According to LDA, NSe2 (space group Im-3) has a volume of 20.0 Å³/atom.

According to spline MEAM (force field), Si (space group C2/m) (+3% biaxial strain in the (001) plane) has a volume of 21.1 Å³/atom. As measured, unstrained Si (Fd-3m) has a volume of 20.02 Å³/atom (298 K, diffraction).

According to HSEsol, AgCu8 (space group I4/mmm) (under biaxial strain of +0.8% in the (001) plane) has a volume of 12.2 Å³/atom.

At the mBEEF level, LiCaAs (space group P4/nmm) shows a volume of 28.8 Å³/atom.

At the r2SCAN+SOC level, NbW2Mo5 (space group I4/mmm) shows a volume of 15.9 Å³/atom.

According to AM05, MoRuNi2 (space group I-4m2) has a volume of 12.3 Å³/atom.

According to PBEsol, tetragonal SrC2 (space group I4/mmm) has a volume of 18.4 Å³/atom. In experiments on it, the volume is 19.09 Å³/atom (diffraction).

According to PBEsol+D3(BJ), Mg2Sn2P3As (space group C2) (under biaxial strain of +0.75% in the (001) plane) has a volume of 25.0 Å³/atom.

At the PBEsol level, Ta2WMoN4 (space group Pmm2) shows a volume of 10.3 Å³/atom.

According to r2SCAN, CdAg2Zn (space group C2/m) has a volume of 17.2 Å³/atom.

According to WC, CdY2Ag (space group P4/mmm) (under biaxial strain of +2.4% in the (001) plane) has a volume of 24.3 Å³/atom.

According to EAM (force field), Au4Ag3 (space group I4/mmm) has a volume of 16.9 Å³/atom.

At the r2SCAN level, LaAgF4 (space group P4/mmm) shows a volume of 15.9 Å³/atom.

At the LDA level, TiV2Si2 (space group P4/mbm) shows a volume of 13.1 Å³/atom.

According to PBEsol, RuGa2 (space group Fddd) has a volume of 13.9 Å³/atom.

At the HISS level, Ba2TaSnO6 (space group P4/mmm) (under uniaxial strain of -1.5% in the [110] direction) shows a volume of 13.9 Å³/atom.

At the OFR2 level, SrZrTeO6 (space group P312) shows a volume of 14.8 Å³/atom.

According to HSE06, CaRh2GaSi (space group I4mm) has a volume of 17.4 Å³/atom.

At the PBEsol level, InAl3AsPSb2 (space group Cm) shows a volume of 26.3 Å³/atom.

According to HSE06, CsPbBr3 (space group I4/mcm) has a volume of 41.3 Å³/atom. Experimentally, CsPbBr3 (Pnma) has a volume of 39.83 Å³/atom (diffraction).

According to HSE06, IrRuPt2O8 (space group Immm) (remark: doubtful) has a volume of 10.6 Å³/atom.

At the r2SCAN level, kesterite Ag2ZnSiS4 (under uniaxial strain of +1.6% in the [110] direction) shows a volume of 20.9 Å³/atom.

According to r2SCAN, NaAsTe2 (space group R-3m) has a volume of 28.7 Å³/atom.

At the r2SCAN level, Sn3Mg3S5Te (space group P3m1) shows a volume of 28.8 Å³/atom.